crystal & symmetry & case & theory & remark & electron affinity [eV] & observed \\
\hline
tetragonal SnSe$_{2}$ & #122 & (110) surface, 8.9 Å film & DFT-r2SCAN & - & 4.67 & SnSe2 (P-3m1): electron affinity = 5.18 eV (n-type) \\
orthorhombic ordered Zr$_{0.5}$Ti$_{0.5}$O$_{2}$ & #31 & (100) surface, 5.8 Å film & vdW-DF-C09 & - & 3.34 & - \\
trigonal Ge$_{5}$Si & #156 & (11-20) surface, 8.1 Å film, hydrogen-capped & DFT-PBEsol & - & 3.51 & - \\
rhombohedral YAlO$_{3}$ & #167 & (11-20) surface, 10.5 Å film & DFT-PBEsol & - & 2.47 & - \\
hexagonal MoSeTe & #186 & freestanding sheet, 3 layers & PBE+D3(BJ) & doubtful & 3.43 & - \\
rhombohedral ScAgS$_{2}$ & #160 & (11-20) surface, 3.7 Å film & DFT-PBE & - & 3.90 & - \\
tetragonal Ga$_{2}$AlP$_{2}$Sb & #119 & (100) surface, 8.1 Å film & DFT-PBEsol & - & 4.17 & - \\
orthorhombic CsO & #71 & (010) surface, 12.7 Å film & HSE06@PBE & - & 0.98 & - \\
monoclinic Al$_{6}$As$_{5}$P & #8 & (010) surface, 6.0 Å film & HSE06@PBE & - & 4.82 & - \\
ordered MoSe$_{0.5}$S$_{1.5}$ & - & freestanding sheet & HSE06@PBE & - & 3.59 & - \\
orthorhombic GeS & #62 & freestanding sheet, 2 layers & HSE06@PBE & - & 3.18 & GeS (Pnma): electron affinity = 4.11 eV (photoemission ionisation energy minus band gap) \\
MoSe$_{2}$ & - & freestanding sheet, under +0.5% of biaxial strain in its plane & DFT-PBEsol & - & 3.85 & - \\
w-AlN & - & (10-10) surface, 10.7 Å film & DFT (LDA) & - & 3.20 & AlN (wurtzite, P63mc): electron affinity = 1.9 eV (298 K) \\
rhombohedral ordered Sc$_{0.5}$Al$_{0.5}$N & #166 & (10-10) surface, 3.5 Å film & DFT-PBEsol & - & 2.76 & - \\
rhombohedral InS & #160 & freestanding sheet, 4 layers & vdW-DF-cx & doubtful & 5.04 & - \\
tetragonal TiWTe$_{8}$ & #89 & (110) surface, 9.1 Å film & HSEsol & doubtful: the step to a band edge, which was taken from another method's bands, may not hold here & 3.99 & - \\
monoclinic ordered Sb$_{2}$Se$_{0.5}$Te$_{2.5}$ & #10 & freestanding sheet, 1 layer & PBE+D3(BJ) & - & 4.25 & - \\
ZnSiN2 & R3m & (11-20) surface, 4.6 Å film & DFT-PBE & - & 4.48 & - \\
monoclinic Ga$_{2}$AlNP$_{2}$ & #8 & (010) surface, 7.3 Å film & PBE0@PBE & - & 3.17 & - \\
SnPb2SeTe2 & P-3m1 & (11-20) surface, 4.4 Å film & DFT-PBEsol & - & 3.58 & - \\
trigonal Rb$_{2}$PdC$_{2}$ & #164 & (11-20) surface, 10.7 Å film & revPBE & - & 1.20 & - \\
tetragonal Ag$_{4}$WO$_{4}$ & #139 & (110) surface, 9.9 Å film & DFT (LDA) & - & 4.25 & - \\
diamond-cubic Ge & - & (111) surface, 16.6 Å film, hydrogen-capped & DFT-r2SCAN & - & 4.11 & - \\
trigonal Cs$_{2}$PtC$_{2}$ & #164 & (11-20) surface, 11.5 Å film & DFT-PBE & - & 1.18 & - \\
orthorhombic ZnGeN$_{2}$ & #33 & (100) surface, 10.9 Å film & DFT-PBE & - & 4.02 & - \\
monoclinic Ba$_{2}$LaNbO$_{6}$ & #12 & (010) surface, 6.1 Å film & AM05 & - & 1.50 & - \\
GaS & - & As$_{S}$ center in a sheet, 1 in 18 & DFT-PBEsol & - & 5.74 & - \\
rhombohedral ordered AlTe$_{0.5}$Se$_{0.5}$ & #160 & freestanding sheet, 1 layer & PBEsol+D3(BJ) & doubtful & 3.88 & - \\
trigonal Si$_{2}$CGe & #156 & (11-20) surface, 3.5 Å film & DFT-PBE & - & 4.20 & - \\
tetragonal Li$_{2}$ScInO$_{4}$ & #119 & (100) surface, 4.2 Å film & DFT-HSE06 & - & 2.32 & - \\
PbSnO$_{2}$ & - & freestanding sheet & DFT-PBE & - & 2.20 & - \\
PbSn4Se5 & I4/mmm & (100) surface, 4.2 Å film & DFT-PBEsol & - & 3.60 & - \\